Computed values

Pb2HfNbO6 (Fm-3m); r2SCAN; mass density: 9.491 g/cm^3; average nearest-neighbor distance ⟨dNN⟩: 2.198 Å; unit-cell edge length a: 8.179 Å; mean distance between the niobium site and the 6 closest atoms: 2.017 Å
NbMn2Al (Fm-3m), spins alternating (111) planes; PBE; mass density: 7.164 g/cm^3; average nearest-neighbor distance ⟨dNN⟩: 2.586 Å
PdMg3 (Pm-3m); PBEsol; mass density: 4.153 g/cm^3; average nearest-neighbor distance ⟨dNN⟩: 2.938 Å; unit-cell edge length a: 4.154 Å; mean distance between the magnesium site and the 12 closest atoms: 2.938 Å
ReO3 (P6322); PBEsol; mass density: 8.620 g/cm^3; average nearest-neighbor distance ⟨dNN⟩: 1.886 Å; unit-cell edge length a: 4.844 Å; c-axis length: 4.441 Å; d_min(Re–any atom): 1.886 Å; vs lab value: a = 4.848, c = 4.48 Å; ReO3 (Pm-3m): density = 7.43 g/cm³
Ca2ZrSnO6 (P4/mmm); PBE; mass density: 4.640 g/cm^3; average nearest-neighbor distance ⟨dNN⟩: 2.207 Å; unit-cell edge length a: 4.115 Å; c-axis length: 8.161 Å; mean distance between the calcium site and the 12 closest atoms: 2.902 Å
Ta4WCN4 (P3m1); PBEsol; mass density: 15.22 g/cm^3; average nearest-neighbor distance ⟨dNN⟩: 2.191 Å; unit-cell edge length a: 2.930 Å; c-axis length: 14.32 Å; mean distance between the tantalum site and the 6 closest atoms: 2.228 Å
bromine trifluoride (Cmc2_1), uniaxial strain ε = +1% along [001]; r2SCAN+D3(BJ); mass density: 3.771 g/cm^3; longest Br–neighbour distance in the first coordination sphere: 1.802 Å
indium oxide (C2/m); PBE; mass density: 6.691 g/cm^3; average nearest-neighbor distance ⟨dNN⟩: 2.111 Å; unit-cell edge length a: 12.34 Å; length of lattice vector b: 3.364 Å; c-axis length: 6.917 Å; conventional unit cell angle β: 106.2 deg; vs lab value: In2O3 (Ia-3): density = 7.12 g/cm³ (bulk)
WCO (C2/m); r2SCAN; mass density: 12.38 g/cm^3; average nearest-neighbor distance ⟨dNN⟩: 1.897 Å; unit-cell edge length a: 7.787 Å; length of lattice vector b: 2.893 Å; c-axis length: 5.755 Å; conventional unit cell angle β: 118.7 deg
NaFeF3 (Cmcm), spins alternating (010) planes; PBE; mass density: 3.673 g/cm^3; average nearest-neighbor distance ⟨dNN⟩: 2.140 Å
GaYBN3 (P3m1); PBE; mass density: 4.912 g/cm^3; average nearest-neighbor distance ⟨dNN⟩: 1.821 Å; unit-cell edge length a: 3.229 Å; c-axis length: 15.83 Å; mean distance between the yttrium site and the 4 closest atoms: 2.167 Å
TiN (P63/mmc); PBEsol; mass density: 5.524 g/cm^3; average nearest-neighbor distance ⟨dNN⟩: 2.105 Å; unit-cell edge length a: 2.912 Å; c-axis length: 5.067 Å; mean distance between the titanium site and the 6 closest atoms: 2.105 Å; vs lab value: TiN (cubic, Fm-3m): density = 5.4 g/cm³ (293 K)
PtCuAl2 (P4/mmm); PBE; mass density: 9.189 g/cm^3; average nearest-neighbor distance ⟨dNN⟩: 2.631 Å; unit-cell edge length a: 3.126 Å; c-axis length: 5.781 Å; mean distance between the platinum site and the 8 closest atoms: 2.660 Å
BST50 (Fm-3m), uniaxial strain ε = -1% along [001]; PBE; mass density: 5.476 g/cm^3; average nearest-neighbor distance ⟨dNN⟩: 2.152 Å; minimum first-shell distance around O: 1.975 Å; longest O–neighbour distance in the first coordination sphere: 2.000 Å; mean lateral strain ε_lat: 0.260 %
Hf3Cr2Al3 (P63/mcm); PBEsol; mass density: 9.145 g/cm^3; average nearest-neighbor distance ⟨dNN⟩: 2.639 Å; unit-cell edge length a: 7.750 Å; c-axis length: 5.030 Å; mean distance between the chromium site and the 8 closest atoms: 2.619 Å
IrBiS (Pmn2_1); LDA; mass density: 12.05 g/cm^3; average nearest-neighbor distance ⟨dNN⟩: 2.464 Å; unit-cell edge length a: 3.897 Å; length of lattice vector b: 5.011 Å; c-axis length: 6.114 Å; mean distance between the bismuth site and the 4 closest atoms: 2.648 Å; vs lab value: IrBiS (pyrite type, P213): density = 12.41 g/cm³ (298 K, ordered, X-ray density)
CaAl2HfO6 (Imm2); PBE; mass density: 5.998 g/cm^3; average nearest-neighbor distance ⟨dNN⟩: 1.951 Å; unit-cell edge length a: 5.271 Å; length of lattice vector b: 7.495 Å; c-axis length: 5.165 Å; mean distance between the calcium site and the 12 closest atoms: 2.662 Å
HfZn3 (I4/mmm); r2SCAN; mass density: 9.780 g/cm^3; average nearest-neighbor distance ⟨dNN⟩: 2.731 Å; unit-cell edge length a: 4.119 Å; c-axis length: 15.00 Å; mean distance between the zinc site and the 12 closest atoms: 2.829 Å
MgO (P63mc); PBE; mass density: 2.742 g/cm^3; average nearest-neighbor distance ⟨dNN⟩: 1.991 Å; unit-cell edge length a: 3.277 Å; c-axis length: 10.50 Å; mean distance between the oxygen site and the 4 closest atoms: 1.994 Å; vs lab value: MgO (periclase, Fm-3m): density = 3.56 g/cm³ (listed as specific gravity)
Cu7Zn (P2/m); PBE; mass density: 8.642 g/cm^3; average nearest-neighbor distance ⟨dNN⟩: 2.570 Å; unit-cell edge length a: 4.466 Å; length of lattice vector b: 2.602 Å; c-axis length: 8.572 Å; conventional unit cell angle β: 100.2 deg
HfMoCO (P3m1); LDA; mass density: 11.47 g/cm^3; average nearest-neighbor distance ⟨dNN⟩: 2.196 Å; unit-cell edge length a: 2.943 Å; c-axis length: 5.838 Å; mean distance between the oxygen site and the 6 closest atoms: 2.265 Å
thiospinel nickel cobalt sulfide, uniaxial strain ε = -3% along [001]; PBEsol; mass density: 5.263 g/cm^3; average nearest-neighbor distance ⟨dNN⟩: 2.149 Å; minimum first-shell distance around Co: 2.199 Å; longest Co–neighbour distance in the first coordination sphere: 2.219 Å; mean lateral strain ε_lat: 0.986 %
gallium(III) telluride (Cc); PBE; mass density: 5.295 g/cm^3; average nearest-neighbor distance ⟨dNN⟩: 2.636 Å; unit-cell edge length a: 7.345 Å; length of lattice vector b: 12.88 Å; c-axis length: 7.317 Å; conventional unit cell angle β: 108.8 deg; vs lab value: Ga2Te3 (zinc blende, F-43m): density = 5.57 g/cm³
CuAu-I ordered InGaAs2 (P-4m2); PBE; mass density: 5.216 g/cm^3; average nearest-neighbor distance ⟨dNN⟩: 2.554 Å; unit-cell edge length a: 4.212 Å; c-axis length: 6.000 Å; mean distance between the arsenic site and the 4 closest atoms: 2.587 Å
zincblende boron phosphide (F-43m), +2.4% (110) biaxial strain; PBEsol; mass density: 2.880 g/cm^3; average nearest-neighbor distance ⟨dNN⟩: 1.972 Å; minimum first-shell distance around B: 1.972 Å; longest B–neighbour distance in the first coordination sphere: 1.999 Å; strain perpendicular to the (110) plane: -0.544 %; vs lab value: unstrained BP (sphalerite, F-43m): density = 2.9 g/cm³ (low-temperature form)
ScB3N4 (Pmm2); rev-vdW-DF2; mass density: 2.923 g/cm^3; average nearest-neighbor distance ⟨dNN⟩: 1.507 Å; unit-cell edge length a: 2.628 Å; length of lattice vector b: 5.183 Å; c-axis length: 5.564 Å; mean distance between the scandium site and the 3 closest atoms: 1.963 Å
BaSrHf2S6 (P-6m2); PBE; mass density: 5.128 g/cm^3; average nearest-neighbor distance ⟨dNN⟩: 2.716 Å; unit-cell edge length a: 6.845 Å; c-axis length: 6.179 Å; mean distance between the hafnium site and the 6 closest atoms: 2.539 Å
CoCuMo2 (P4/mmm); PBEsol; mass density: 10.06 g/cm^3; average nearest-neighbor distance ⟨dNN⟩: 2.596 Å; unit-cell edge length a: 2.614 Å; c-axis length: 7.594 Å; mean distance between the molybdenum site and the 13 closest atoms: 2.714 Å
Hf2Ni2GeSi3 (Pm); PBE; mass density: 8.485 g/cm^3; average nearest-neighbor distance ⟨dNN⟩: 2.460 Å; unit-cell edge length a: 6.060 Å; length of lattice vector b: 3.028 Å; c-axis length: 6.733 Å; conventional unit cell angle β: 90.59 deg
PbSi4C3Ge2 (R3m); rev-vdW-DF2; mass density: 5.452 g/cm^3; average nearest-neighbor distance ⟨dNN⟩: 2.115 Å; unit-cell edge length a: 3.152 Å; c-axis length: 53.18 Å; average distance from the Pb site to the atoms in its nearest-neighbour shell: 2.415 Å
Ba2LaAg5O6 (C2/m); PBEsol; mass density: 7.469 g/cm^3; average nearest-neighbor distance ⟨dNN⟩: 2.296 Å; unit-cell edge length a: 12.66 Å; length of lattice vector b: 3.655 Å; c-axis length: 10.39 Å; conventional unit cell angle β: 104.1 deg
K2TiCl6 (Fm-3m); LDA; mass density: 2.692 g/cm^3; average nearest-neighbor distance ⟨dNN⟩: 2.540 Å; unit-cell edge length a: 9.419 Å; mean distance between the titanium site and the 6 closest atoms: 2.314 Å; vs lab value: density = 2.4 g/cm³ (298 K), a = 9.78 Å (cubic)